First-principles data

[r2SCAN+rVV10] trigonal Ni2AuCuSn4 [P-3m1, #164]: volume = 18.4 Å³ per atom
[PET-OMAD-S (machine-learned potential)] orthorhombic MgRh4Al3 [Cmmm, #65], biaxial ε∥ = +0.5%, (001) plane: volume = 13.5 Å³ per atom
[DFT (PBEsol)] NbV3O8 [P2/m]: volume = 10.3 Å³ per atom
[PBEsol+D3(BJ)] AgInTeS [I212121]: volume = 27.0 Å³ per atom
[r2SCAN meta-GGA] Sc4CuZnGa2 [R-3m]: volume = 18.3 Å³ per atom
[r2SCAN meta-GGA] orthorhombic InGa3Al2N6 [C222, #21]: volume = 11.7 Å³ per atom
[r2SCAN meta-GGA] rhombohedral WTlF6 [R-3, #148]: volume = 25.8 Å³ per atom
[DFT-LDA] K2Cu [P6/mmm]: volume = 31.5 Å³ per atom
[r2SCAN+D3(BJ)] GaAlS3 [Cmc21], -2.25% biaxial strain in the (010) plane: volume = 18.8 Å³ per atom
[DFT (PBEsol)] trigonal Mo3Si5C8 [P3m1, #156]: volume = 11.2 Å³ per atom
[PET-MAD-S 1.6 (machine-learned potential)] trigonal YLuAl2O6 [P-3m1, #164]: volume = 11.5 Å³ per atom
[r2SCAN meta-GGA] tetragonal Mn2GeSe4 [I-42m, #121] (remark: doubtful: it relaxed to a cell whose proportions differ from the given one's by over 8%): volume = 26.4 Å³ per atom [experiment: Mn2GeSe4 (Pnma): volume 23.35 Å³/atom (diffraction)]
[HSE06 hybrid DFT] AuCoO2 [P63/mmc], -1.5% uniaxial strain along [0001]: volume = 10.8 Å³ per atom
[HISS] A15 Cr3Rh [Pm-3n], +1% biaxial strain in the (001) plane: volume = 12.1 Å³ per atom
[DFT (PBEsol)] Ba2LaBiO6 [R-3]: volume = 16.8 Å³ per atom
[rVV10] monoclinic TaMo2Te6 [C2/m, #12]: volume = 27.3 Å³ per atom